DFT results

BaSr2S3 (Immm); PBEsol; computed band gap 1.60 eV
LiSr2CuSb2 (#187), in the LiSr2CuAs2 lattice; TPSSh; computed band gap 0.51 eV
BaMg2As2O8 (#148), pressurized to 6 GPa; r²SCAN+D4; computed band gap 4.61 eV
CaZrP2O8 (#164); SevenNet-0 (machine-learned potential); elastic constant C44 34.78 GPa; isotropic Poisson ratio (VRH) 0.292; vL (polycrystal) 5.829 km/s; shear sound speed (polycrystalline) 3.157 km/s; θD from the mean sound velocity 437.6 K
Cr5Te (#65), pressurized to 8 GPa; HSE06 (remark: without LO-TO splitting); highest-frequency Γ mode without LO–TO splitting 350 1/cm
CdCN2 (cadmium carbodiimide) (#166), (0001)-plane biaxial strain: +0.5%; PBEsol; lowest ω_opt(Γ) (< 0 if imaginary) 186.6 1/cm; mean electronic dielectric constant ε∞ 4.610; directionally averaged long-wavelength refractive index 2.147; Δn (ne − no) 0.734
MgCo (#123); HSEsol; V/N 15.0 Å³ per atom; vs measured: MgCo (Fd-3m): volume = 15.57 Å³/atom (diffraction)
RbLiZnO2 (#156); TM; hole effective mass (harmonic mean over directions) 1.287 m_e